Relaxed structures from a DFT study of B on Te's site in GeTe (R3m)

They can include metastable forms and reference structures, such as a clean host or a free molecule. Learned potentials proposed many of the starting structures, and made any amorphous part.

A periodic cell (BGe50Te49, charge -1), relaxed in r2SCAN+rVV10:
100
Lattice="10.4285 -6.0209 -7.205 0 12.0418 -7.205 10.4285 6.0209 7.205" pbc="T T T"
Ge 12.802 7.305 -11.016
Ge 10.271 4.085 -10.303
Ge 8.723 6.793 -10.299
Te 10.431 -1.14 -9.379
Te 14.663 6.112 -9.433
Te 4.202 9.685 -9.389
Te 12.568 9.687 -9.408
Te 16.707 9.682 -9.385
Te 8.307 2.451 -9.314
Te 12.485 2.532 -9.315
Te 6.255 6.047 -9.349
Te 8.417 9.64 -9.323
B 9.787 5.65 -8.714
Ge 11.762 5.021 -7.725
Ge 10.282 7.643 -7.72
Ge 10.453 1.13 -7.268
Ge 6.246 8.365 -7.292
Ge 8.404 11.945 -7.261
Ge 4.137 11.954 -7.277
Ge 12.436 -2.482 -7.238
Ge 8.442 4.79 -7.173
Ge 14.536 8.333 -7.227
Ge 12.488 11.987 -7.208
Ge 16.727 11.973 -7.239
Te 10.385 -3.583 -5.775
Te 8.351 0.066 -5.77
Te 12.516 0.06 -5.771
Te 6.215 3.663 -5.759
Te 10.433 3.655 -5.753
Te 14.59 3.683 -5.763
Te 12.446 7.225 -5.815
Te 4.177 7.288 -5.783
Te 8.338 7.256 -5.824
Te 16.669 7.288 -5.773
Te 2.082 10.87 -5.809
Te 6.256 10.883 -5.804
Te 10.443 10.88 -5.755
Te 14.599 10.882 -5.774
Te 18.786 10.869 -5.743
Ge 16.597 2.451 -3.776
Ge 10.468 13.111 -3.777
Ge 10.46 -1.303 -3.663
Ge 14.645 -1.221 -3.659
Ge 4.19 2.374 -3.664
Ge 12.554 2.352 -3.664
Ge 14.578 5.938 -3.744
Ge 2.053 6.047 -3.66
Ge 18.78 5.993 -3.655
Ge 12.511 9.545 -3.706
Ge 6.333 13.196 -3.693
Ge 14.639 13.176 -3.69
Ge 6.345 -1.317 -3.648
Ge 8.35 2.357 -3.646
Ge 6.231 5.996 -3.638
Ge 10.478 6.021 -3.64
Ge 16.669 9.548 -3.626
Ge 4.141 9.607 -3.633
Ge 8.345 9.623 -3.619
Te 6.277 1.251 -2.189
Te 10.436 1.255 -2.184
Te 14.627 1.282 -2.191
Te 18.749 1.282 -2.174
Te 4.147 4.899 -2.196
Te 12.515 4.879 -2.18
Te 16.68 4.89 -2.21
Te 6.233 8.51 -2.154
Te 10.432 8.488 -2.165
Te 14.596 8.471 -2.18
Te 8.377 12.09 -2.207
Te 12.526 12.059 -2.243
Te 10.43 15.71 -2.163
Te 2.105 1.27 -2.15
Te 8.308 4.887 -2.147
Ge 18.789 3.539 -0.07
Ge 6.388 3.619 -0.106
Ge 10.487 3.559 -0.069
Ge 14.678 3.554 -0.052
Ge 12.516 14.414 -0.063
Ge 10.402 17.974 -0.095
Ge 8.373 7.207 -0.023
Ge 12.539 7.199 -0.022
Ge 16.688 7.192 -0.026
Ge 4.157 7.255 -0.04
Ge 6.251 10.746 0.022
Ge 14.597 10.796 -0.05
Ge 10.451 10.895 -0.021
Ge 8.346 14.45 -0.015
Te 16.713 2.44 1.444
Te 8.363 2.49 1.392
Te 12.553 2.478 1.424
Te 6.263 6.081 1.412
Te 10.46 6.089 1.436
Te 8.381 9.712 1.45
Te 10.433 13.349 1.44
Te 4.101 2.444 1.472
Te 14.616 6.072 1.456
Te 12.518 9.725 1.457
Ge 8.361 4.799 3.583
Ge 12.508 4.774 3.595
Ge 10.422 8.355 3.592

A periodic cell (BGe50Te49, charge -3), relaxed in r2SCAN+rVV10:
100
Lattice="10.4285 -6.0209 -7.205 0 12.0418 -7.205 10.4285 6.0209 7.205" pbc="T T T"
Ge 10.441 3.99 -10.57
Ge 8.825 6.912 -10.482
Ge 12.052 6.908 -10.48
Te 10.437 -1.211 -9.372
Te 4.201 9.61 -9.367
Te 16.675 9.611 -9.368
Te 8.344 2.415 -9.326
Te 12.533 2.414 -9.323
B 10.44 5.841 -9.334
Te 6.317 5.985 -9.331
Te 14.559 5.983 -9.332
Te 8.382 9.573 -9.338
Te 12.492 9.571 -9.337
Ge 8.93 5.144 -7.812
Ge 11.961 5.144 -7.794
Ge 8.37 -2.435 -7.205
Ge 10.435 1.232 -7.218
Ge 6.282 1.274 -7.19
Ge 14.593 1.273 -7.188
Ge 4.237 4.781 -7.202
Ge 16.636 4.779 -7.203
Ge 2.09 8.437 -7.208
Ge 6.29 8.412 -7.228
Ge 14.587 8.415 -7.231
Ge 10.435 8.501 -7.211
Ge 4.144 12.033 -7.209
Ge 16.734 12.03 -7.207
Te 10.44 3.629 -5.851
Te 8.354 -0.011 -5.758
Te 12.516 -0.013 -5.757
Te 4.188 7.205 -5.766
Te 8.384 7.211 -5.827
Te 12.489 7.212 -5.827
Te 16.685 7.201 -5.766
Te 6.257 10.824 -5.766
Te 14.617 10.824 -5.768
Te 10.439 -3.634 -5.72
Te 6.288 3.616 -5.729
Te 14.584 3.617 -5.732
Te 2.071 10.832 -5.726
Te 18.808 10.831 -5.727
Te 10.439 10.856 -5.747
Ge 4.282 2.471 -3.757
Ge 16.596 2.473 -3.751
Ge 8.355 2.421 -3.672
Ge 12.523 2.424 -3.672
Ge 10.439 5.996 -3.672
Ge 8.358 9.605 -3.661
Ge 12.517 9.609 -3.655
Ge 6.307 -1.24 -3.616
Ge 10.437 -1.226 -3.581
Ge 14.566 -1.239 -3.612
Ge 6.275 6.002 -3.641
Ge 14.602 6.002 -3.641
Ge 2.082 6.054 -3.633
Ge 18.796 6.056 -3.637
Ge 4.171 9.622 -3.592
Ge 16.703 9.624 -3.595
Ge 6.207 13.232 -3.632
Ge 10.435 13.25 -3.618
Ge 14.672 13.235 -3.634
Te 2.115 1.201 -2.157
Te 6.288 1.198 -2.185
Te 10.437 1.199 -2.157
Te 14.591 1.194 -2.184
Te 18.762 1.199 -2.155
Te 4.189 4.809 -2.184
Te 8.362 4.805 -2.173
Te 12.516 4.806 -2.173
Te 16.689 4.811 -2.183
Te 6.279 8.409 -2.153
Te 10.437 8.398 -2.179
Te 14.6 8.41 -2.152
Te 8.341 12.02 -2.175
Te 12.536 12.024 -2.175
Te 10.436 15.648 -2.142
Ge 8.346 -0.029 -0.055
Ge 12.531 -0.031 -0.059
Ge 2.078 3.587 -0.002
Ge 6.223 3.583 -0.023
Ge 10.44 3.578 -0.011
Ge 14.654 3.579 -0.026
Ge 8.34 7.213 -0.003
Ge 12.533 7.213 -0.004
Ge 10.438 10.87 -0.043
Ge 8.354 14.455 -0.004
Te 8.336 2.375 1.437
Te 12.543 2.374 1.439
Te 14.613 5.986 1.449
Te 8.358 9.622 1.441
Te 12.517 9.622 1.441
Te 4.163 2.383 1.463
Te 16.714 2.381 1.463
Te 6.262 5.988 1.452
Te 10.436 5.99 1.456
Te 10.439 13.24 1.451
Ge 8.337 4.835 3.59
Ge 12.538 4.834 3.589
Ge 10.437 8.407 3.602
Ge 10.44 6.044 7.147

A periodic cell (BGe25Te24, charge -3), relaxed in r2SCAN+rVV10:
50
Lattice="0 0 -10.8076 10.4285 6.0209 -3.6025 0 -12.0418 -3.6025" pbc="T T T"
Ge 10.409 -1.169 -14.433
Ge 8.739 -5.096 -14.054
Te 2.124 -6.038 -12.953
Te 0.031 -9.651 -12.94
Te 6.321 -6.056 -12.87
Te 4.187 -2.409 -12.944
Te 8.399 -2.416 -12.899
Te 6.297 1.213 -12.943
Te 8.398 4.837 -12.944
Ge 10.415 -4.12 -11.2
Ge 2.066 -3.584 -10.882
Ge 6.184 -3.617 -10.938
Ge 4.117 -0.037 -10.89
Ge 8.373 -0.024 -10.85
Ge 6.203 3.565 -10.86
Ge 4.164 -7.307 -10.827
Ge 10.397 4.066 -10.452
Te 4.186 -4.805 -9.357
Te 8.36 -4.838 -9.375
Te 6.281 -1.19 -9.351
Te 2.064 -8.466 -9.28
Te 0.031 -4.776 -9.313
Te 2.097 -1.193 -9.339
Te 4.177 2.398 -9.339
Te 8.359 2.455 -9.264
Ge 8.86 5.098 -7.722
Ge 6.293 -6.061 -7.269
Ge 8.371 -2.465 -7.279
Ge 10.402 1.114 -7.335
Ge 1.999 -6.043 -7.249
Ge 4.202 -2.464 -7.228
Ge 6.191 1.22 -7.227
Ge 1.612 0.914 -6.822
Te 8.369 -0.018 -5.753
Te 0.023 -7.24 -5.74
Te 4.212 -7.218 -5.738
Te 2.119 -3.581 -5.693
Te 6.319 -3.626 -5.706
Te 4.139 -0.026 -5.679
Te 6.245 3.591 -5.666
B 0 -0.018 -5.526
Ge 1.648 -0.988 -4.001
Ge 4.292 2.462 -3.772
Ge 2.037 -8.484 -3.69
Ge 8.331 2.442 -3.668
Ge 4.18 -4.807 -3.645
Ge 6.209 -1.291 -3.642
Te 0.001 -2.41 -2.171
Te 2.107 1.2 -2.157
Ge 0.02 -0.001 -0.18

A periodic cell (BGe25Te24, charge -2, atomic moments summing to 0.6 μB), relaxed in r2SCAN+rVV10 with forces of up to 0.23 eV/Å left:
50
Lattice="0 0 -10.8076 10.4285 6.0209 -3.6025 0 -12.0418 -3.6025" pbc="T T T"
Ge 6.19 -8.466 -14.452
Ge 10.424 -1.206 -14.446
Ge 8.702 -5.006 -14.185
B 10.417 -5.813 -13.123
Te 0.033 -9.66 -12.974
Te 2.113 -6.022 -12.978
Te 4.149 -2.393 -12.991
Te 6.293 -6.024 -12.904
Te 8.405 -2.413 -12.929
Te 6.295 1.206 -12.933
Te 8.407 4.807 -12.925
Ge 10.393 -4.28 -11.518
Ge 4.177 -7.276 -10.9
Ge 6.234 -3.706 -10.851
Ge 2.064 -3.629 -10.86
Ge 4.087 -0.012 -10.907
Ge 8.354 -0.046 -10.821
Ge 1.662 -11.002 -10.646
Ge 10.414 4.283 -10.376
Te 8.365 -4.86 -9.433
Te 2.08 -8.455 -9.311
Te 0.038 -4.82 -9.336
Te 4.189 -4.834 -9.326
Te 2.078 -1.198 -9.346
Te 6.27 -1.213 -9.345
Te 4.17 2.4 -9.339
Te 8.371 2.472 -9.308
Ge 10.4 1.08 -7.403
Ge 6.321 -6.072 -7.293
Ge 8.33 -2.452 -7.293
Ge 6.249 1.155 -7.305
Ge 8.279 4.74 -7.254
Ge 2.006 -6.053 -7.223
Ge 4.208 -2.454 -7.236
Te 4.221 -7.223 -5.756
Te 8.37 -0.024 -5.793
Te 0.022 -7.229 -5.719
Te 6.303 -3.613 -5.733
Te 2.105 -3.541 -5.728
Te 4.186 0.004 -5.738
Te 6.263 3.591 -5.738
Ge 2.055 -8.476 -3.674
Ge 4.131 -4.84 -3.695
Ge 1.988 -1.222 -3.677
Ge 6.179 -1.246 -3.727
Ge 10.42 5.947 -3.713
Ge 4.144 2.353 -3.637
Ge 8.352 2.394 -3.634
Te 2.099 1.207 -2.157
Te 0.007 -2.431 -2.133

A periodic cell (BGe25Te24, net moment 1 μB), relaxed in HSE06 with forces of up to 0.14 eV/Å left:
50
Lattice="0 0 -10.8076 10.4285 6.0209 -3.6025 0 -12.0418 -3.6025" pbc="T T T"
Ge 6.414 -8.324 -14.635
Ge 6.253 -1.332 -14.444
Ge 8.345 2.455 -14.386
Ge 8.67 -5.159 -13.848
Te 0.024 -9.619 -13.02
Te 2.12 -6.012 -12.962
Te 4.191 -2.364 -12.969
Te 6.293 1.232 -12.992
Te 4.15 -9.637 -12.913
Te 6.263 -6.032 -12.897
Te 8.431 -2.406 -12.868
Te 8.379 4.837 -12.819
B 9.851 -6.315 -12.321
Ge 10.249 -4.299 -11.254
Ge 2.346 -10.675 -11.14
Ge 6.14 -3.528 -10.997
Ge 8.38 -7.195 -10.857
Ge 2.093 -3.653 -10.894
Ge 4.099 -0.032 -10.918
Ge 0.007 -7.202 -10.843
Ge 4.155 -7.212 -10.809
Ge 8.35 -0.047 -10.836
Ge 10.274 4.123 -10.228
Te 0.058 -4.81 -9.359
Te 4.201 -4.773 -9.377
Te 8.328 -4.812 -9.405
Te 2.1 -1.179 -9.414
Te 2.117 -8.407 -9.349
Te 6.23 -8.43 -9.275
Te 6.27 -1.158 -9.348
Te 8.325 2.455 -9.293
Ge 4.202 -9.607 -7.318
Ge 8.307 -2.37 -7.293
Ge 6.301 -6.04 -7.174
Ge 1.971 -5.939 -7.237
Ge 4.197 -2.407 -7.238
Ge 6.26 1.193 -7.209
Te 2.063 -10.838 -5.75
Te 0.038 -7.2 -5.755
Te 4.206 -7.192 -5.785
Te 6.292 -3.556 -5.753
Te 8.391 0.02 -5.778
Te 10.412 3.626 -5.805
Te 2.115 -3.511 -5.667
Te 4.204 0.032 -5.749
Ge 1.385 -0.974 -4.04
Ge 0.142 -11.956 -3.839
Ge 0.007 -4.94 -3.799
Ge 2.014 -8.462 -3.708
Ge 4.115 -4.763 -3.641

A periodic cell (BGe25Te24, charge -1), relaxed in HSE06 with forces of up to 0.14 eV/Å left:
50
Lattice="0 0 -10.8076 10.4285 6.0209 -3.6025 0 -12.0418 -3.6025" pbc="T T T"
Ge 6.282 -1.346 -14.447
Ge 8.345 2.457 -14.392
Ge 8.681 -5.204 -13.876
Te 0.013 -9.624 -13.021
Te 2.113 -6.027 -12.975
Te 4.186 -2.377 -12.985
Te 6.291 1.216 -13.01
Te 6.268 -6.048 -12.911
Te 8.423 -2.423 -12.879
Te 8.363 4.828 -12.833
Ge 10.245 -4.341 -11.259
Ge 2.348 -10.683 -11.128
Ge 6.141 -3.535 -11.004
Ge 6.423 3.706 -11.035
Ge 2.1 -3.651 -10.892
Ge 4.09 -0.054 -10.921
Ge 8.36 -0.07 -10.863
Ge 0.007 -7.197 -10.845
Ge 4.147 -7.224 -10.813
Ge 10.262 4.093 -10.278
Te 2.109 -8.418 -9.362
Te 4.194 -4.789 -9.382
Te 8.317 -4.835 -9.399
Te 2.106 -1.195 -9.415
Te 6.265 -1.179 -9.37
Te 0.046 -4.794 -9.349
Te 4.144 2.387 -9.332
Te 8.326 2.431 -9.309
B 9.836 5.679 -8.734
Ge 8.315 -2.379 -7.289
Ge 8.395 4.843 -7.256
Ge 6.301 -6.045 -7.184
Ge 1.978 -5.932 -7.241
Ge 4.2 -2.421 -7.24
Ge 6.251 1.181 -7.208
Te 0.034 -7.23 -5.78
Te 4.199 -7.203 -5.801
Te 4.193 0.015 -5.763
Te 8.383 0.001 -5.78
Te 10.402 3.597 -5.801
Te 6.301 -3.587 -5.748
Te 2.111 -3.538 -5.675
Te 6.214 3.589 -5.675
Ge 1.36 -1 -4.061
Ge 0.01 -4.955 -3.799
Ge 2 -8.48 -3.715
Ge 4.123 -4.766 -3.658
Ge 4.224 2.438 -3.74
Te 2.046 1.178 -2.153
Ge 0.166 0.094 -0.251

A periodic cell (BGe25Te24, charge -2, net moment 1 μB), relaxed in HSE06 with forces of up to 0.21 eV/Å left:
50
Lattice="0 0 -10.8076 10.4285 6.0209 -3.6025 0 -12.0418 -3.6025" pbc="T T T"
Te 8.405 -7.175 -16.584
Ge 6.215 -8.441 -14.478
Ge 8.819 -5.072 -14.057
Te 0.048 -9.64 -12.986
Te 4.205 -9.602 -12.979
Te 2.139 -5.983 -12.976
Te 6.323 1.252 -12.97
Te 6.34 -6.003 -12.921
Te 4.227 -2.374 -12.947
Te 8.454 -2.411 -12.944
Ge 10.379 -4.2 -11.377
Ge 6.166 -3.596 -10.987
Ge 0.019 -7.18 -10.868
Ge 4.148 -7.235 -10.924
Ge 2.068 -3.577 -10.896
Ge 4.109 0.008 -10.927
Ge 8.214 -7.289 -10.836
Ge 8.372 0.002 -10.839
Ge 1.752 -11.012 -10.562
Te 8.395 -4.836 -9.462
Te 0.057 -4.783 -9.374
Te 4.19 -4.777 -9.41
Te 6.306 -1.155 -9.374
Te 2.093 -1.135 -9.379
B 0.149 -11.939 -9.341
Te 2.121 -8.382 -9.339
Te 6.23 -8.429 -9.322
Te 8.387 2.491 -9.321
Ge 10.403 -6.02 -7.374
Ge 10.382 1.143 -7.383
Ge 1.985 -6.007 -7.263
Ge 6.29 -6.024 -7.283
Ge 4.205 -2.392 -7.266
Ge 8.346 -2.419 -7.295
Ge 6.224 1.211 -7.321
Ge 4.136 -9.638 -7.224
Ge 0.001 -1.843 -6.851
Te 10.426 3.686 -5.862
Te 2.119 -10.808 -5.764
Te 4.234 -7.17 -5.763
Te 6.301 -3.558 -5.773
Te 8.378 0.015 -5.805
Te 0.043 -7.175 -5.743
Te 2.125 -3.491 -5.742
Te 4.213 0.032 -5.739
Ge 1.536 -0.931 -4.177
Ge 2.051 -8.468 -3.723
Ge 6.21 -1.277 -3.66
Ge 8.342 2.461 -3.682
Ge 4.176 -4.771 -3.634

A periodic cell (BGe25Te24, charge -3), relaxed in HSE06 with forces of up to 0.19 eV/Å left:
50
Lattice="0 0 -10.8076 10.4285 6.0209 -3.6025 0 -12.0418 -3.6025" pbc="T T T"
Te 10.426 -3.637 -16.561
Ge 10.386 -1.166 -14.427
Ge 8.758 -5.137 -14.081
Te 2.104 -6.052 -12.982
Te 4.157 -2.419 -12.954
Te 6.265 1.208 -12.978
Te 8.379 4.83 -12.969
Te 6.3 -6.072 -12.896
Te 8.375 -2.442 -12.934
Ge 8.899 -6.889 -11.447
Ge 6.163 -3.582 -10.976
Ge 2.027 -3.566 -10.908
Ge 10.407 -3.61 -10.856
Ge 4.101 -0.02 -10.877
Ge 8.325 0.005 -10.896
Ge 4.143 -7.283 -10.818
Ge 6.196 3.574 -10.843
Ge 10.385 3.962 -10.558
Te 4.152 -4.811 -9.394
Te 8.366 -4.817 -9.408
Te 2.063 -1.202 -9.355
Te 6.253 -1.189 -9.396
Te 4.159 2.39 -9.362
Te 2.049 -8.47 -9.32
Te 0 -4.791 -9.347
Te 8.319 2.41 -9.295
B 10.422 5.84 -9.339
Ge 4.266 -9.559 -7.404
Ge 2.029 -6.016 -7.32
Ge 6.273 -6.033 -7.254
Ge 8.345 -2.465 -7.285
Ge 4.18 -2.454 -7.217
Ge 6.176 1.239 -7.226
Ge 10.371 1.213 -7.246
Ge 1.593 0.879 -6.883
Te 2.059 -10.85 -5.807
Te 0.003 -7.219 -5.781
Te 4.191 -7.224 -5.778
Te 8.333 -0.02 -5.757
Te 10.404 3.626 -5.807
Te 2.111 -3.62 -5.726
Te 6.302 -3.632 -5.745
Te 4.117 -0.041 -5.704
Te 6.215 3.576 -5.69
Ge 1.569 -0.924 -4.139
Ge 0.005 -12.011 -3.769
Ge 2.037 -8.491 -3.681
Ge 8.317 2.459 -3.694
Ge 4.17 -4.793 -3.646
Ge 6.19 -1.266 -3.621

A periodic cell (BGe25Te24, charge -2, net moment 1 μB), relaxed in HSE06 with forces of up to 0.12 eV/Å left:
50
Lattice="0 0 -10.8076 10.4285 6.0209 -3.6025 0 -12.0418 -3.6025" pbc="T T T"
Te 8.386 -7.198 -16.58
Ge 10.401 -1.159 -14.428
Ge 8.749 -5.067 -14.021
Te 0.024 -9.658 -12.978
Te 2.14 -6.034 -12.989
Te 4.18 -2.388 -12.988
Te 6.288 1.233 -12.973
Te 6.319 -6.043 -12.884
Te 8.394 -2.399 -12.913
Ge 8.865 -6.922 -11.331
Ge 10.42 -4.078 -11.199
Ge 6.185 -3.567 -10.97
Ge 2.054 -3.57 -10.892
Ge 4.114 -0.012 -10.911
Ge 8.381 0.006 -10.852
Ge 6.224 3.594 -10.88
Ge 4.197 -7.272 -10.838
Ge 1.622 -11.103 -10.399
Ge 10.412 4.083 -10.427
Te 4.188 -4.787 -9.399
Te 8.356 -4.804 -9.435
Te 2.077 -1.17 -9.375
Te 6.275 -1.149 -9.383
Te 4.185 2.417 -9.382
Te 2.066 -8.444 -9.313
Te 6.248 -8.433 -9.277
Te 0.03 -4.777 -9.341
Te 8.354 2.472 -9.283
Ge 4.285 -9.566 -7.372
Ge 10.412 -6.028 -7.401
Ge 6.278 -6.062 -7.275
Ge 1.993 -6.027 -7.26
Ge 8.362 -2.455 -7.288
Ge 4.193 -2.452 -7.222
Ge 6.226 1.252 -7.235
Te 0.02 -7.234 -5.791
Te 4.21 -7.209 -5.767
Te 8.375 0 -5.796
Te 2.117 -3.572 -5.71
Te 6.305 -3.605 -5.739
Te 4.145 -0.009 -5.71
B 0.009 0.003 -5.53
Ge 1.654 -0.966 -4.02
Ge 0.002 -4.896 -3.759
Ge 2.045 -8.475 -3.709
Ge 6.205 -1.279 -3.651
Ge 8.315 2.454 -3.677
Ge 4.196 -4.783 -3.646
Te 0.017 -2.405 -2.232
Te 2.111 1.216 -2.206

A periodic cell (BGe25Te24, charge +1), relaxed in HSE06 with forces of up to 0.14 eV/Å left:
50
Lattice="0 0 -10.8076 10.4285 6.0209 -3.6025 0 -12.0418 -3.6025" pbc="T T T"
Ge 10.423 -5.973 -17.97
Te 10.395 -3.57 -16.563
Te 8.295 -7.156 -16.47
Ge 6.217 -8.406 -14.557
Ge 10.405 -1.152 -14.405
Ge 8.323 2.393 -14.374
Ge 8.504 -5.663 -14.003
Te 4.104 -9.639 -12.959
Te 2.059 -5.989 -12.999
Te 6.027 -6.013 -13.022
Te 4.119 -2.338 -13.021
Te 8.324 -2.401 -12.939
Te 6.23 1.269 -12.94
Ge 8.281 -0.234 -11.14
Ge 4.205 -7.177 -10.887
Ge 6.266 -3.649 -10.912
Ge 4.109 -0.053 -10.886
Ge 2.112 -3.636 -10.796
Te 6.456 -8.304 -9.527
Te 6.256 -1.216 -9.452
Te 2.135 -8.386 -9.391
Te 8.403 -4.765 -9.405
Te 2.088 -1.173 -9.364
Te 10.421 -1.199 -9.443
Te 8.281 2.57 -9.416
Te -0.001 -4.777 -9.344
Te 4.204 -4.799 -9.345
B 9.171 4.762 -9.112
Ge 2.371 1.365 -7.47
Ge 4.137 -9.583 -7.278
Ge 0.055 -9.53 -7.271
Ge 2.072 -5.994 -7.317
Ge 6.345 1.207 -7.304
Ge 6.243 -5.974 -7.225
Ge 4.22 -2.409 -7.245
Ge 8.32 -2.359 -7.222
Ge 8.652 4.886 -7.088
Ge 0.058 -2.156 -6.882
Te 2.124 -10.778 -5.791
Te 4.136 -7.163 -5.797
Te 4.252 0.084 -5.816
Te 2.122 -3.606 -5.743
Te 6.275 -3.542 -5.734
Te 8.377 0.054 -5.748
Ge 1.98 -8.459 -3.692
Ge 0.004 -4.773 -3.653
Ge 4.066 -4.791 -3.716
Ge 2.072 -1.231 -3.695
Ge 6.255 -1.198 -3.653
Te 0.11 -2.42 -2.07

A periodic cell (BGe25Te24, charge -1, net moment 2 μB), relaxed in HSE06 with forces of up to 0.11 eV/Å left:
50
Lattice="0 0 -10.8076 10.4285 6.0209 -3.6025 0 -12.0418 -3.6025" pbc="T T T"
Te 10.417 -3.621 -16.615
Te 8.325 -7.224 -16.426
Ge 6.429 -8.316 -14.609
Ge 6.241 -1.319 -14.432
Ge 10.425 -1.173 -14.439
Ge 8.74 -5.142 -13.851
Te 2.106 -6.021 -12.961
Te 6.272 1.205 -12.966
Te 4.112 -9.656 -12.87
Te 6.274 -6.036 -12.902
Te 4.181 -2.375 -12.948
Te 8.421 -2.417 -12.868
B 10.055 -6.219 -12.408
Ge 10.299 -4.263 -11.239
Ge 2.311 -10.694 -11.078
Ge 8.551 -7.092 -11.051
Ge 6.144 -3.546 -10.971
Ge 2.074 -3.637 -10.909
Ge 4.075 -0.035 -10.897
Ge 4.159 -7.226 -10.805
Ge 8.355 -0.049 -10.838
Ge 10.333 4.144 -10.244
Te 0.032 -4.811 -9.36
Te 4.18 -4.781 -9.375
Te 8.308 -4.811 -9.393
Te 2.06 -1.192 -9.407
Te 6.257 -1.169 -9.358
Te 2.09 -8.42 -9.336
Te 8.328 2.452 -9.301
Te 6.206 -8.447 -9.244
Ge 4.303 -9.548 -7.373
Ge 10.421 1.093 -7.37
Ge 8.306 -2.387 -7.305
Ge 6.251 -6.051 -7.192
Ge 1.966 -5.956 -7.227
Ge 4.189 -2.412 -7.235
Ge 6.242 1.21 -7.205
Te 4.168 -7.193 -5.765
Te 6.269 -3.569 -5.755
Te 8.37 0.01 -5.773
Te 10.402 3.6 -5.792
Te 2.051 -10.845 -5.73
Te 0.022 -7.213 -5.741
Te 2.106 -3.52 -5.664
Te 4.172 0.016 -5.738
Ge 1.444 -0.969 -4.033
Ge 0.146 -11.947 -3.896
Ge 1.997 -8.478 -3.693
Ge 4.124 -4.764 -3.634
Ge 8.304 2.435 -3.59

A periodic cell (BGe25Te24, charge -1), relaxed in HSE06 with forces of up to 0.13 eV/Å left:
50
Lattice="0 0 -10.8076 10.4285 6.0209 -3.6025 0 -12.0418 -3.6025" pbc="T T T"
Te 8.334 -7.218 -16.415
Ge 6.443 -8.309 -14.638
Ge 6.29 -1.326 -14.445
Ge 8.345 2.457 -14.383
Ge 8.688 -5.169 -13.874
Te 0.007 -9.615 -13.007
Te 2.103 -6.018 -12.954
Te 4.189 -2.362 -12.988
Te 6.298 1.224 -13.024
Te 4.086 -9.67 -12.891
Te 6.288 -6.038 -12.898
Te 8.427 -2.409 -12.866
B 9.871 -6.33 -12.324
Ge 10.249 -4.327 -11.236
Ge 2.319 -10.692 -11.086
Ge 6.143 -3.51 -10.992
Ge 8.435 -7.16 -10.906
Ge 2.093 -3.635 -10.879
Ge 4.084 -0.052 -10.889
Ge 0.011 -7.18 -10.835
Ge 4.149 -7.209 -10.793
Ge 8.358 -0.054 -10.844
Ge 10.285 4.109 -10.272
Te 4.194 -4.769 -9.37
Te 8.306 -4.818 -9.402
Te 2.095 -1.188 -9.406
Te 6.258 -1.171 -9.351
Te 2.1 -8.408 -9.347
Te 6.217 -8.439 -9.257
Te 0.04 -4.774 -9.337
Te 8.332 2.464 -9.295
Ge 4.294 -9.55 -7.402
Ge 8.317 -2.373 -7.276
Ge 6.29 -6.026 -7.177
Ge 1.986 -5.913 -7.239
Ge 4.205 -2.403 -7.233
Ge 6.25 1.195 -7.19
Te 0.037 -7.214 -5.783
Te 4.198 -7.181 -5.818
Te 8.384 0.015 -5.768
Te 10.399 3.601 -5.8
Te 2.038 -10.851 -5.745
Te 6.303 -3.58 -5.735
Te 2.116 -3.519 -5.662
Te 4.187 0.021 -5.744
Ge 1.368 -0.982 -4.03
Ge 0.194 -11.918 -3.895
Ge 0.021 -4.948 -3.787
Ge 1.986 -8.462 -3.682
Ge 4.121 -4.758 -3.64

A periodic cell (BGe25Te24, net moment 1 μB), relaxed in DD-RSH-CAM:
50
Lattice="0 0 -10.8076 10.4285 6.0209 -3.6025 0 -12.0418 -3.6025" pbc="T T T"
Ge 6.409 -8.327 -14.657
Ge 8.675 -5.157 -13.864
Te 0.017 -9.623 -13.002
Te 4.176 -2.356 -12.964
Te 6.292 1.231 -12.977
Te 4.165 -9.629 -12.897
Te 2.122 -6.014 -12.946
Te 6.254 -6.032 -12.883
Te 8.428 -2.404 -12.861
Te 8.389 4.843 -12.814
B 9.87 -6.305 -12.323
Ge 10.252 -4.29 -11.26
Ge 2.319 -10.691 -11.149
Ge 6.144 -3.529 -11.01
Ge 0.007 -7.2 -10.859
Ge 8.388 -7.189 -10.886
Ge 2.094 -3.654 -10.905
Ge 4.096 -0.032 -10.924
Ge 8.346 -0.047 -10.852
Ge 4.149 -7.214 -10.815
Ge 10.281 4.127 -10.246
Te 4.206 -4.773 -9.361
Te 8.326 -4.804 -9.384
Te 2.094 -1.184 -9.397
Te 2.105 -8.417 -9.329
Te 6.238 -8.426 -9.259
Te 0.059 -4.806 -9.343
Te 6.269 -1.154 -9.332
Te 8.322 2.447 -9.279
Ge 4.205 -9.605 -7.339
Ge 1.975 -5.944 -7.256
Ge 4.199 -2.408 -7.253
Ge 8.307 -2.369 -7.304
Ge 6.301 -6.037 -7.188
Ge 6.256 1.189 -7.215
Te 0.038 -7.218 -5.751
Te 4.204 -7.192 -5.77
Te 8.394 0.025 -5.762
Te 10.419 3.62 -5.785
Te 2.076 -10.831 -5.737
Te 6.297 -3.558 -5.737
Te 2.115 -3.515 -5.66
Te 4.189 0.027 -5.729
Ge 1.394 -0.978 -4.046
Ge 0.138 -11.958 -3.854
Ge 0.009 -4.936 -3.812
Ge 2.013 -8.464 -3.714
Ge 4.113 -4.766 -3.657
Ge 6.25 -1.326 -3.656
Ge 8.348 2.453 -3.593
